{"compound": "In₂Cd₃GeO₈", "space_group": "Cm", "method": "MACE-MPA-0 (machine-learned potential)", "volume [Å³/atom]": 14.2}
{"compound": "InFe₂Sb", "space_group": "P2₁", "method": "PET-OMat-S (machine-learned potential)", "volume [Å³/atom]": 17.6}
{"compound": "Al₆P₄SbAs", "space_group": "Cm", "method": "DFT (PBEsol)", "volume [Å³/atom]": 22.1}
{"compound": "ordered Hf₀.₂₅Zr₀.₇₅O₂", "space_group": "I-42m", "method": "DFT (PBE)", "volume [Å³/atom]": 11.4}
{"compound": "ordered Hf₀.₅Ti₀.₅Si", "space_group": "Pmc2₁", "method": "PET-MAD-S 1.6 (machine-learned potential)", "volume [Å³/atom]": 16.0}
{"compound": "Sn₈LaSr", "space_group": "Amm2", "method": "DFT (PBE)", "volume [Å³/atom]": 29.5}
{"compound": "Zn2TeS", "space_group": "P-4m2", "method": "DFT (PBE)", "volume [Å³/atom]": 24.4}
{"compound": "Ge", "space_group": "Ia-3", "method": "DFT (PBE)", "volume [Å³/atom]": 22.0, "experiment": "Ge (Fd-3m): volume 22.64 Å³/atom (298 K, diffraction)"}
{"compound": "Ir₂BaP₂", "space_group": "I4/mmm", "method": "DFT (PBEsol)", "volume [Å³/atom]": 19.4, "experiment": "volume 19.58 Å³/atom (diffraction)"}
{"compound": "Si4GeC3", "space_group": "P-43m", "method": "PET-OMat-S (machine-learned potential)", "volume [Å³/atom]": 12.9}
{"compound": "ordered Sc₀.₅In₀.₅N", "space_group": "R-3m", "method": "r2SCAN meta-GGA", "volume [Å³/atom]": 12.0}
{"compound": "ordered Hf₀.₅Ti₀.₅O₂", "space_group": "P2/c", "method": "PET-MAD-S 1.6 (machine-learned potential)", "volume [Å³/atom]": 12.7}
{"compound": "tetragonal Al₃Zr", "method": "EAM (force field)", "volume [Å³/atom]": 18.5, "experiment": "volume 17.34 Å³/atom (diffraction)"}
{"compound": "ordered ScAl₀.₅Ga₀.₅O₃", "space_group": "R3", "method": "SevenNet-0+D3(BJ) (machine-learned potential)", "volume [Å³/atom]": 10.3}
{"compound": "beta-quartz GeO₂", "method": "DFT (PBE)", "volume [Å³/atom]": 16.8, "experiment": "GeO2 (P42/mnm): volume 9.23 Å³/atom (diffraction)"}
{"compound": "In2AlSb3", "space_group": "P3m1", "method": "PET-OMat-S (machine-learned potential)", "volume [Å³/atom]": 34.3}